Calculated properties

Calculations on Ir₂Hg₂O₇ [No. 227] with MACE-MPA-0 (machine-learned potential) yield an E_f of -0.8 eV/atom.
With PBEsol, we obtain for ScBi2AlO6 [R3] (+1% biaxial strain in the (0001) plane) a ΔE vs. the undeformed cell of 2.362 meV atom⁻¹ and an average in-plane stress (tensile positive) of 3.309 GPa.
With PBE, we obtain for Pb₂HfZrO₆ [No. 99] a calculated E_gap of 2.1 eV.
With PBE, we obtain for Pd₅PtGeSi₂ [No. 38] a D_calc of 10.54 g/cm^3, an average nearest-neighbour interatomic distance of 2.483 Å, a cell parameter a of 3.619 Å, a c-axis lattice parameter of 6.637 Å and a mean bond length between the Pt site and its 12 nearest neighbours of 2.822 Å.
Calculations on CuAl₇ [No. 166] with PBEsol yield a DOS within ~0.2 eV of E_F of 0.373 states/eV per atom.
Calculations on InGa₂As₃ [No. 119] (ε_biax = -1.6% in the (001) plane) with PBEsol yield a mean atomic volume of 24 Å³/atom.
Calculations on LiAsF₆ [No. 148] (ε_biax = -1.6% in the (0001) plane) with r2SCAN (remark: doubtful: the pseudopotential, basis or grid may have caused an error) yield a ΔE vs. the undeformed cell of 1.705 meV atom⁻¹ and an average in-plane stress (tensile positive) of -0.747 GPa.
Calculations on ordered In₀.₂₅Ga₀.₇₅Se [No. 156] with PET-MAD-S 1.6+D3(BJ) (machine-learned potential) yield a lowest optical-branch frequency at the BZ center (negative for an imaginary mode) of 12.53 cm⁻¹.
With PBE+U, we obtain for LiNi₆O₆F [No. 139] a total magnetic moment per atom of 0.0 μB/atom.
Calculations on Ti₂VS₄Se₂ [No. 156] with r2SCAN yield a DOS within ~0.2 eV of E_F of 0.268 states/eV per atom, a spin polarization around the Fermi energy of 46.34 % and a largest local magnetic moment (spin contribution) of 1.238 Bohr magnetons.
With PBEsol, we obtain for ordered Mg₀.₅Zn₀.₅Se [No. 160] (-1.5% [0001] uniaxial strain) a mean atomic volume of 24 Å³/atom.
When KF (Fm-3m) is measured, the bulk modulus is 30.5 GPa (rocksalt, 293 K). With PET-OMAD-S (machine-learned potential), we obtain for KF [No. 225] an incompressibility of 31 GPa.
With r2SCAN, we obtain for ordered Al₀.₅Ga₁.₅O₃ [No. 146] an E_f of -2.4 eV/atom.
With PBEsol, we obtain for CdZnW2O8 [P2] (remark: doubtful) a hole effective mass m_h* harmonically averaged over directions of 1.123 m_0.
Calculations on ThPt2Si2 [I4/mmm] with PET-OMat-S (machine-learned potential) yield a mean atomic volume of 18 Å³/atom.
With HSE06@PBE, we obtain for Li₆Se₂ClI [No. 123] a calculated smallest valence-to-conduction band gap at the same k-point of 4.406 eV.
In experiments on unstrained MnCoP (Pnma), the saturation moment per atom is 1 μB (approximate). Calculations on MnCoP [No. 189] (ε_biax = +1.2% in the (0001) plane) with PBE yield a total magnetic moment per atom of 1.0 μB/atom.
Calculations on Mn₅O₈ [No. 12] with PBE yield a total magnetic moment per atom of 0.1 μB/atom.
With PBE+D3(BJ), we obtain for SnSSe [No. 12] (+0.5% [010] uniaxial strain) a cell parameter a of 13.46 Å, a b-axis lattice constant of 3.776 Å, a c-axis lattice parameter of 6.483 Å, a D_calc of 5.242 g/cm^3, an average nearest-neighbour interatomic distance of 2.635 Å and a minimum first-shell distance around S of 2.594 Å.
Calculations on NaCrS₂ [No. 12] with r2SCAN yield a m_e* of 0.69 m_0.
With SevenNet-0 (machine-learned potential), we obtain for MnFePtNi₅ [No. 71] (under uniaxial strain of +2% in the [001] direction, other dimensions fixed) a ΔE vs. the undeformed cell of 3.088 meV atom⁻¹ and a uniaxial tensile stress (negative in compression) of 4.106 GPa.
As measured, unstrained WS2 (R3m) has a volume of 17.74 Å³/atom (diffraction). With GFN1-xTB (tight binding), we obtain for rhombohedral WS₂ (-1.6% [112̄0] uniaxial strain) a mean atomic volume of 17 Å³/atom.
Experiment gives CdTe (F-43m) a volume of 34.01 Å³/atom (diffraction). With LDA, we obtain for rock-salt CdTe [Fm-3m] a mean atomic volume of 27 Å³/atom.
Calculations on NbWAl6 [Cmmm] with PBEsol (remark: without LO-TO splitting) yield a highest Γ-point phonon frequency of 401 cm⁻¹.